Calculated properties

crystal & symmetry & case & theory & remark & result & observed \\
\hline
MgLa3Ru & Pm-3m & -0.5% biaxial strain in the (001) plane & r2SCAN & - & density of states within about 0.2 eV of the Fermi level 0.905 states/eV per atom; energy relative to the unstrained cell 0.517 meV/atom; mean in-plane stress, positive in tension -0.439 GPa & - \\
InGaZnO4 & R3m & - & TPSSh & - & calculated smallest direct gap 2.295 eV & InGaZnO4 (R-3m): band gap 3.27 eV (powder, optical gap) \\
B2 MnPd & Pm$\bar{3}$m & -3% biaxial strain in the (111) plane & r2SCAN & not the ground state; doubtful & mean Fermi velocity 5.744 10⁵ m/s & - \\
FeCo$_{3}$Al$_{2}$ & P4/mmm & -0.5% uniaxial strain along [001] & MGGAC & doubtful & spin polarisation near the Fermi level 30.42 % & - \\
C10H12N2 & Cc & - & SCAN+rVV10 & - & calculated band gap 2.96 eV & - \\
Co$_{6}$Al$_{5}$Ga$_{3}$ & Pm & Pm order with 58% unlike pairs & r2SCAN & - & volume 12.7 Å³ per atom & - \\
La2PdMgSb2O2 & P-4m2 & - & HSE06 & doubtful: it includes the strain energy of another functional's geometry & formation energy -2.03 eV per atom & - \\
TiMoIr2Co4 & Amm2 & - & r2SCAN & - & density of states within about 0.2 eV of the Fermi level 0.704 states/eV per atom; shear modulus (Hill average) 149.9 GPa; Young's modulus (Hill average) 382.7 GPa; Poisson's ratio (Hill average) 0.277; longitudinal speed of sound in a polycrystal 6.156 km/s; transverse speed of sound in a polycrystal 3.421 km/s & - \\
A15 V$_{3}$Si & - & - & rev-vdW-DF2 & - & formation energy -0.46 eV per atom & formation enthalpy -36.9 kcal/mol (298 K) \\
YScAl$_{6}$ & P4/mmm & - & r2SCAN & - & formation energy -0.46 eV per atom & - \\
CuCN$_{2}$ & R$\bar{3}$m & - & r2SCAN & - & density of states within about 0.2 eV of the Fermi level 0.483 states/eV per atom; mean Fermi velocity 3.927 10⁵ m/s & - \\
YScAu2Cd2 & P4/mmm & -3% biaxial strain in the (110) plane & AM05 & - & density of states within about 0.2 eV of the Fermi level 0.476 states/eV per atom & - \\
Pb$_{2}$SeTe & - & 2D sheet, on the lattice of Sn2SeTe & LDA & doubtful & electron affinity 3.73 eV & - \\
AgZnGaS$_{3}$ & Cm & +2% biaxial strain in the (001) plane & PBEsol & - & calculated band gap 0.66 eV & - \\
BaCaGeS4 & P21/m & - & r2SCAN & - & hole mass (harmonic mean over directions) 0.791 m_e & - \\
Ba$_{2}$Pd$_{3}$O$_{5}$ & Cmmm & - & LAK & - & density of states within about 0.2 eV of the Fermi level 0.541 states/eV per atom & - \\
Sc$_{2}$Ge$_{2}$O$_{5}$ & P$\bar{3}$m1 & - & rev-vdW-DF2 & - & lowest optical phonon at the zone centre (negative if imaginary) -155.3 cm⁻¹; reflectance at 589 nm 24.46 %; refractive index at 589 nm 2.906; extinction coefficient at 589 nm 0.364; refractive index at 193 nm 1.923; extinction coefficient at 193 nm 1.972 & - \\
MgSc$_{3}$Ni$_{2}$ & P4/mmm & - & r2SCAN & - & calculated band gap 0.00 eV & - \\
In$_{3}$GaSb$_{4}$Se$_{4}$Te$_{8}$ & Pm & - & HSE06+D3(BJ) & doubtful: it includes the strain energy of another functional's geometry & formation energy -0.25 eV per atom & - \\
TmMn2Sn2 & I4/mmm & on the lattice of TmMn2Ge2 & PBEsol+DMFT & - & largest lasting moment of a d shell in the paramagnet 2.052 μB; largest instantaneous moment of a d shell 2.654 μB & - \\
Ag$_{2}$CaSiS$_{4}$ & Pmn2$_{1}$ & -1.5% biaxial strain in the (001) plane & r2SCAN & - & longest distance from S to its first shell of neighbours 2.130 Å; strain normal to the (001) plane 2.138 % & - \\
Ba$_{2}$LaTaO$_{6}$ & C2/m & +0.5% uniaxial strain along [100] & r2SCAN & - & lattice constant a 10.59 Å; lattice constant b 6.089 Å; lattice constant c 6.174 Å; density 7.069 g/cm³; mean distance to the nearest neighbour 2.181 Å; shortest distance from La to its first shell of neighbours 2.382 Å & - \\
CaMoSe4 & I41/a & - & HSE06 & - & mean electron effective mass 0.67 electron masses & - \\
C$_{8}$H$_{10}$N$_{2}$O$_{3}$ & Cc & at 4 GPa & r2SCAN+D4 & - & calculated band gap 2.55 eV & - \\